First-principles data

Q: What does HSE06 give for Ti₂BAs in Cmcm, No. 63?
A: The energy of formation is -0.8 eV per atom.

Task: estimate the PBEsol result for SnAu2SbBi2 in Cm (at 3 GPa).
Answer: computed band gap 0.0 eV

Task: estimate the r2SCAN+D3(BJ) result for Sb₂PTe₃ in Cm, No. 8.
Answer: volume 30 Å³ per atom

Task: estimate the HSE06 result for WZ InP.
Answer: volume 26 Å³ per atom
Measurements on InP (F-43m) find a volume of 25.41 Å³/atom (diffraction).

Q: What does PET-OMat-S (machine-learned potential) give for NiRhPdGa in F4̄3m, No. 216 (+2% (001) biaxial strain)?
A: The volume is 14 Å³ per atom.

Task: estimate the r2SCAN result for GeAs₂O₇ in P6₃/m, No. 176.
Answer: mean electron mass 0.46 electron masses

Task: estimate the r2SCAN result for Ga₅P₂As₂Sb in C2, No. 5.
Answer: volume 23 Å³ per atom

Task: estimate the v2-sregTM result for PtNi4 in I4/m (+2.4% biaxial strain in the (001) plane).
Answer: density of states within about 0.2 eV of the Fermi level 1.309 states/eV per atom, spin polarisation near the Fermi level -73.28 % and largest spin moment on one atom 0.711 μB

Task: estimate the r2SCAN result for MgGa₂Se₃Te in P1, No. 1 (P1 atomic arrangement with 50% mixed pairs).
Answer: volume 27 Å³ per atom

Q: What does LDA give for SrPb₂As₂ in P3̄m1, No. 164 (fixed SrCa₂As₂ cell)?
A: The density of states within about 0.2 eV of the Fermi level is 0.368 states/eV per atom.

Task: estimate the SevenNet-l3i5 (machine-learned potential) result for Fe₂NiAl₂B₂ in Cmmm, No. 65.
Answer: shear modulus (Hill average) 76.20 GPa, Young's modulus (Hill average) 198.2 GPa, Poisson's ratio (Hill average) 0.301, longitudinal speed of sound in a polycrystal 6.791 km/s, transverse speed of sound in a polycrystal 3.625 km/s and elastic Debye temperature 558.4 K

Task: estimate the PBEsol result for Zr₂Si in Pnma, No. 62 (+2.4% (001) biaxial strain).
Answer: density of states within about 0.4 eV of the Fermi level 0.967 states/eV per atom, energy relative to the unstrained cell 12.15 meV/atom and mean in-plane stress, positive in tension 4.439 GPa

Task: estimate the rev-vdW-DF2 result for LiYBr₄ in P2/m, No. 10 (uniaxial strain ε = +1% along [010]).
Answer: energy relative to the unstrained cell 0.351 meV/atom and uniaxial stress, positive in tension 0.399 GPa

Q: What does PET-MAD-S 1.6 (machine-learned potential) give for Sc₂Nb₂Fe₂SiGe₃ in Cm, No. 8 (biaxially strained by +1.5% in the (100) plane, cell otherwise fixed)?
A: The energy relative to the unstrained cell is 6.410 meV/atom and the mean in-plane stress, positive in tension is 4.157 GPa.

Q: What does HISS give for TaSe5 in Cmcm (at 3 GPa)?
A: The computed band gap is 0.0 eV.

Task: estimate the HSE06 result for FeMnSe₃ in Cmc2₁, No. 36.
Answer: computed band gap 0.0 eV

Q: What does r2SCAN+D3(BJ) give for ReTi₂S₂Se₄ in P3m1, No. 156?
A: The volume is 21 Å³ per atom.

Q: What does r2SCAN+rVV10 give for HfVCo₂B₆ in C2/m, No. 12?
A: The computed band gap is 0.0 eV.

Q: What does SevenNet-0 (machine-learned potential) give for In4Al3PAs6 in R3m?
A: The energy of formation is -0.3 eV per atom.

Task: estimate the r2SCAN result for ScRhGa in Pnma, No. 62.
Answer: density 7.112 g/cm³, mean distance to the nearest neighbour 2.589 Å, lattice constant a 6.652 Å, lattice constant b 4.325 Å, lattice constant c 7.064 Å and mean distance from the Ga site to its 4 nearest neighbours 2.494 Å

Q: What does r2SCAN+rVV10 give for MnSeTe in P3m1, No. 156?
A: The net moment is 1.0 μB per atom.

Q: What does SCAN+rVV10 give for CuPtNi2Al2 in Amm2 (-1.6% uniaxial strain along [001])?
A: The density of states within about 0.2 eV of the Fermi level is 0.395 states/eV per atom.

Task: estimate the PBEsol+DMFT result for CoPt3Ni2V3 in Imm2.
Answer: largest lasting moment of a d shell in the paramagnet 0.570 μB, largest instantaneous moment of a d shell 2.018 μB and mass enhancement of the quasiparticles 1.493

Q: What does PET-OMat-S (machine-learned potential) give for UFe₂Si₂ in I4/mmm, No. 139?
A: The volume is 14 Å³ per atom.